formula & space group & case & method & remark & result & expt. \\
\hline
HgZn2S2Te & P3m1 & - & r²SCANh+SOC & doubtful: the k-mesh, or the interpolation on it, may be too coarse & computed widest DOS gap near the Fermi level EF 0.337 eV; computed gap between the highest occupied and lowest unoccupied levels 0.337 eV & - \\
MoI3 & Pmmn & - & HSE06 & - & computed widest DOS gap near the Fermi level EF 2.533 eV; computed gap between the highest occupied and lowest unoccupied levels 2.533 eV; maximum spin magnetic moment on a single atom 2.311 μB & - \\
InGa6N7 & R3 & oxygen replacing nitrogen (O_N) (site 1 of 3), 1 in 14 & HSE06 & - & computed widest DOS gap near the Fermi level EF 2.050 eV; computed gap between the highest occupied and lowest unoccupied levels 0.000 eV & - \\
Cs2AsTe3 & P21/c & neutral native cesium interstitial (Cs_i), 24-atom cell & r2SCAN & - & computed widest DOS gap near the Fermi level EF 0.799 eV; computed gap between the highest occupied and lowest unoccupied levels 0.000 eV & - \\
alpha-Al2O3 & R-3c & Cu substituting for Al, 1 in 16 & M05-2X & doubtful & computed widest DOS gap near the Fermi level EF 6.637 eV & undoped Al2O3 (α (sapphire), R-3c): band gap 8.8 eV \\
HgGa2Se2Te2 & C2 & - & HSE06 & - & computed widest DOS gap near the Fermi level EF 1.447 eV; computed gap between the highest occupied and lowest unoccupied levels 1.447 eV & - \\
ScNbO4 & Pnc2 & - & HSE06 & - & computed widest DOS gap near the Fermi level EF 4.923 eV; computed gap between the highest occupied and lowest unoccupied levels 4.923 eV & ScNbO4 (monoclinic wolframite-type, P2/c): band gap 4.8 eV (powder, UV-vis diffuse reflectance) \\
Ba2F2BrI & P4mm & S substituting for Br, 1 in 4 & HSE06 & - & computed widest DOS gap near the Fermi level EF 3.097 eV; computed gap between the highest occupied and lowest unoccupied levels 2.076 eV; total magnetization of the cell 1 μB & - \\
Ca3CoMnO6 & R-3c & - & LDA & - & computed widest DOS gap near the Fermi level EF 0.424 eV; computed gap between the highest occupied and lowest unoccupied levels 0.000 eV & Ca3CoMnO6 (R-3c): band gap 1.73 eV (film, UV-visible absorption) \\
Ac2CoSnO6 & C2/m & aluminum replacing cobalt (Al_Co), 1 in 4 & r²SCAN+rVV10 & not the ground state & computed widest DOS gap near the Fermi level EF 0.707 eV; computed gap between the highest occupied and lowest unoccupied levels 0.000 eV & - \\
CdZn2SeTe2 & C222 & chlorine replacing selenium (Cl_Se), 1 in 4 & HSE06 & - & computed widest DOS gap near the Fermi level EF 0.855 eV; computed gap between the highest occupied and lowest unoccupied levels 0.000 eV & - \\
GeAs2Te4 & R-3m & copper replacing germanium (Cu_Ge), 1 in 4 & rVV10 & - & computed widest DOS gap near the Fermi level EF 0.342 eV; computed gap between the highest occupied and lowest unoccupied levels 0.000 eV & - \\